First-principles data

## ZrO₂, (100)-oriented slab, ~8 Å thick, outermost O replaced by Se
DFT-PBE results
calculated bandgap energy: 1.87 eV

## WSSe (R3m), sheet, 1 layer
DFT (LDA) results
calculated bandgap energy: 1.82 eV
experiment: WSSe (R3m): optical gap = 1.84 eV (film, 1 layer, photoluminescence band centre)

## Si2N2O (Cmc21)
HSE06@PBE results
calculated bandgap energy: 6.51 eV

## BaRhAgAs₂ (I4̄m2), (100) surface plane, 6.7 Å thick film
DFT-PBEsol results
calculated bandgap energy: 0.00 eV

## cubic perovskite BaRuO₃
RPBE results
calculated bandgap energy: 0.00 eV

## ZrSiS (P4/nmm), (100) surface, 5.3 Å film
DFT (LDA) results
calculated bandgap energy: 0.00 eV
experiment: bulk ZrSiS (tetragonal layered, P4/nmm): band gap = 0 eV (metallic, no gap)

## HfZrW2N4O4 (Cm)
HSE06@PBE results
calculated bandgap energy: 2.38 eV

## MgAl₂ (Cmcm), (100) surface plane, 8.3 Å thick film
DFT-PBE results
calculated bandgap energy: 0.00 eV

## ZrHfO4 (P21/m), (010) surface, 3.4 Å film
MS2 results
calculated bandgap energy: 4.60 eV

## chalcopyrite MgSiP2 (I-42d), (110) surface, 8.1 Å film
DFT-r2SCAN results
calculated bandgap energy: 1.31 eV
experiment: bulk MgSiP2 (chalcopyrite, I-42d): band gap = 2.34 eV (UV-vis-NIR transmittance)

## GaAl2P3 (Imm2), (100) surface, 5.8 Å film
HSE06@PBE results
calculated bandgap energy: 1.07 eV

## 2H-SnS2 (P-3m1)
DFT-HSE06 results
calculated bandgap energy: 2.10 eV
experiment: band gap = 2.2 eV (n-type)

## CaMnSi (P4/nmm)
DFT (LDA) results
calculated bandgap energy: 0.00 eV

## SnZrS₄, ultrathin sheet
DFT-PBE results
calculated bandgap energy: 0.29 eV

## Ga₂AlAs₂Sb (P3m1), (112̄0) surface plane, 8.2 Å thick film
DFT-HSE06 results
calculated bandgap energy: 1.52 eV

## Zn4S3Se (P3m1), (11-20) surface, 9.5 Å film
DFT (LDA) results
calculated bandgap energy: 2.33 eV